First-principles data

Crystal; Symmetry; Case; Theory; Remark; top zone-centre optical mode [1/cm]; expt.
Fe5NiGa2; I4/mmm; -2% biaxial strain in the (100) plane; CHGNet 0.3.0 (machine-learned potential); without LO-TO splitting; 224; -
LiAgSe; F-43m; -; LDA; without LO-TO splitting; 249; -
LaLuV2O8; I-4m2; using the LuInV2O8 cell parameters; HSE06; without LO-TO splitting; 1031; -
InSnSb; P6_3mc; +2.4% uniaxial deformation along [0001]; PET-OMAD-S (machine-learned potential); without LO-TO splitting; 131; -
MgCdZnS3; Imm2; -; PET-MAD-S 1.6 (machine-learned potential); without LO-TO splitting; 372; -
ScCoIr2B2; Cccm; ε_biax = -1% in the (010) plane; PET-OMat-S (machine-learned potential); without LO-TO splitting; 823; -
Tl3TeCl; C2/m; -; LDA; without LO-TO splitting; 138; -
Sn5Ge4Si3; P3m1; -; PBEsol; without LO-TO splitting; 357; -
ScHfZr2; Cmmm; -; PBEsol; without LO-TO splitting; 173; -
ZnSe (zinc monoselenide); I4/m; -; r2SCAN; without LO-TO splitting; 258; ZnSe (zinc blende, F-43m): highest zone-centre phonon = 205 cm⁻¹ (powder, 300 K, Raman scattering)
CaHfO3; R3c; -; SevenNet-0+D3(BJ) (machine-learned potential); without LO-TO splitting; 778; -
ScPd2CuGa2; P-3m1; -; PBEsol; without LO-TO splitting; 233; -
HfSnTe4; I-4; -; PBEsol; without LO-TO splitting; 190; -
In7P6Sb; R3m; +4.5% shear strain between [1-100] and [11-20]; r2SCAN; without LO-TO splitting; 330; -
AuInAg2; P4/mmm; -; PBEsol; without LO-TO splitting; 151; -
ordered In2.5Ga0.5AsBi2; C2; using the In5GaAs2Sb4 cell parameters; PET-OMAD-S (machine-learned potential); without LO-TO splitting; 230; -
Ca6SeSTe4; C2/m; -; PET-MAD-S 1.6 (machine-learned potential); without LO-TO splitting; 248; -
In4P3Sb; Amm2; +1.5% biaxial strain in the (100) plane; r2SCAN; without LO-TO splitting; 298; -
Ba2BiNbO6; R-3; (0001) plane strained biaxially by +2%, remaining dimensions unchanged; r2SCAN+D3(BJ)-ATM; without LO-TO splitting; 721; -
ordered AgSn0.5Ge0.5Br3; R3; uniaxial [0001] strain of -4.5%, laterally clamped; PET-MAD-S 1.6+D3(BJ) (machine-learned potential); without LO-TO splitting; 182; -
Lu3CuO6; P-1; +1% uniaxial deformation along [100]; MACE-MPA-0 (machine-learned potential); without LO-TO splitting; 612; -
Ba2CrTaSO5; I4mm; -; r2SCAN; "not the ground state; without LO-TO splitting"; 714; -
CsRbLiInH6; P3m1; ε_biax = -1.6% in the (0001) plane; r2SCAN; without LO-TO splitting; 1385; -
K3SH; Pm-3m; -; PBEsol; without LO-TO splitting; 832; -
TaZr2SiC4; P3m1; pressure: 4.5 GPa; PET-OMat-S (machine-learned potential); without LO-TO splitting; 793; -
Lu2HfN3; P-3m1; -; HSE06; without LO-TO splitting; 536; -
K2PdH6; Fm-3m; on the lattice of Rb2PdH6; PBEsol; without LO-TO splitting; 1935; -
BaS3; Aea2; -; PET-OMAD-S (machine-learned potential); without LO-TO splitting; 469; -
NaIn2BiI6; R3; -; PET-MAD-S 1.6 (machine-learned potential); without LO-TO splitting; 125; -
Sr2HgO2Cl2; C2/m; ε_biax = +0.5% in the (001) plane; r2SCAN; without LO-TO splitting; 607; -
ZnSnF6 (zinc hexafluorostannate); R-3; -; r2SCAN; without LO-TO splitting; 617; -
ordered In0.8Ga0.2P0.8As0.2; I-4m2; pressure: 1 GPa; r2SCAN; without LO-TO splitting; 346; -